Simulation summary

r²SCAN+rVV10 predicts that the In₁₁YN₁₂(011̄2) surface in #156 has a γ_surf of 1.8 J m-2.
r²SCAN gives TiW3P4 in P-6m2 a formation energy from the elements of -0.7 eV/atom.
r²SCAN's bands fitted to HSE06's (with spin-orbit coupling) gives Ca3Sb2 in Pnma (temperature: 900, bands: hse06, carriers: holes, doping: 19) an Eg of the adopted band structure in HSE06 with spin-orbit interaction of 1.11 eV.
r²SCAN+rVV10 predicts that ZnCdHg₂SeS₃ in #25 has a density ρ of 6.38 g/cm3, a ΔE vs. competing phases of 41 meV atom⁻¹ and a cohesive energy of 2.58 eV/atom.
Boltzmann transport at a constant relaxation time (r²SCAN's bands fitted to HSE06's, with spin-orbit coupling) predicts that NbRbSe₃ in #19 (temperature: 600, bands: hse06, doping: 19) has an n-type Seebeck coefficient S (10¹⁹ cm⁻³, 600 K, CRTA) of -440 μV K⁻¹, an electron conductivity effective mass at 600 K and a carrier concentration of 10¹⁹ cm⁻³ of 1.25 mₑ, an electron Fermi-surface complexity factor (carrier density 10¹⁹ cm⁻³, T = 600 K) of 1.4, a power factor S²σ at optimal electron doping at 600 K for a relaxation time of 10 fs of 14.1 μW/(cm K²), a doping-optimised n-type power factor along the most favourable axis at 600 K for a 10 fs scattering time of 39.1 μW/(cm K²) and a best-to-worst-axis S²σ ratio at 600 K, at the electron concentration that maximises the best-axis S²σ of 37.6.
r²SCAN with independent particles and G0W0's gap gives ZrO₃ in #11 an Abbe number Vd of 57.1, a variation of the optical absorption onset with polarisation of 0.14 eV, an ion-clamped dielectric constant within the independent-particle approximation (IPA) of 3.68, a maximum theoretical power conversion efficiency (PCE) of a solar absorber layer 500 nm thick of 0.0 % and an abs. coeff. (230 nm) of 0.00 per μm.
HSE06 with spin-orbit coupling gives Hg₂SeS in #33 a k-space distance between the Weyl points nearest EF (HSE06) of 0.00 Å⁻¹ and a log10 of the conduction electron concentration in cm⁻³ at 300 K (HSE06) of 17.3.
r²SCAN predicts that the PdScHo(210) surface in #62 has an E_vac − EF of 3.5 eV.
HSE predicts that AlBe₂PN₄ in #82 has a calculated band gap Eg of 4.9 eV.
r²SCAN predicts that the (-111) surface of MgAl4Te7 in P1 has a γ_surf of 0.4 J m-2.
AMSET without the carriers' screening of phonons (r²SCAN's bands fitted to HSE06's, with spin-orbit coupling) predicts that SnZnAg₂Te₄ in #82 (temperature: 600, bands: hse06, carriers: holes, doping: 19) has a relative contribution of polar optical phonons to hole scattering in the pure crystal at 600 K of 88 %, a polar optical phonon scattering rate of holes in the pure crystal at 600 K of 47.7 per ps and a thermoelectric power from AMSET for 10¹⁹ holes/cm³ at 600 K of 349 μV K⁻¹.
Meep, on r²SCAN with the gap of HSE06 predicts that Bi₇La₉O₁₆Se₈ in #38 has an efficiency η of a metalens zone (λ = 633 nm) of 69 %.
r²SCAN+rVV10 gives full-Heusler SnPd₂Sc a calculated band gap Eg of 0.0 eV. Experiment gives it a band gap of 0 eV (a metal, no gap).
r²SCAN predicts that BiSnAg₆ in #25 has a shear modulus G of 22 GPa and a Young's modulus of 60 GPa.
r²SCAN gives the Si₂Te₃(112) surface in #8 a γ_surf of 0.2 J m-2.
r²SCAN gives MgLa₃ in #194 (remark: the magnetic order is undecided) a magnetization M of 0.1 μ_B/atom.